formula	symmetry	case	observed	functional	remark	highest-frequency Γ mode without LO–TO splitting [1/cm]
LaAgO	P4/nmm	-	-	DFT (PBEsol)	without LO-TO splitting	445
ZrPd$_{2}$	I4/mmm	-	-	N12	without LO-TO splitting	176
Heusler TiFe$_{2}$Sn	Fm$\bar{3}$m	-	-	BEEF-vdW	without LO-TO splitting	262
AlFeB$_{2}$O$_{6}$	R$\bar{3}$	-	-	HISS	not the ground state; without LO-TO splitting	1301
Cu$_{3}$Ir$_{4}$Ga$_{2}$	P$\bar{3}$m1	-	-	MACE-MPA-0 (machine-learned potential)	without LO-TO splitting	204
zinc-blende gallium antimonide	-	sheared by +6.75% between the [110] and [001] axes	GaSb (F-43m): highest zone-centre phonon = 226 cm⁻¹ (by Raman scattering, on a bulk sample)	BLYP	without LO-TO splitting	199
anti-CdI2-type Ti2O	P-3m1	+2% uniaxial strain along [1-100], other dimensions held	-	SevenNet-l3i5 (machine-learned potential)	without LO-TO splitting	377
Zn$_{3}$Cd$_{2}$In$_{2}$S$_{8}$	F222	-1.2% equibiaxial strain in (001)	-	HSEsol	without LO-TO splitting	347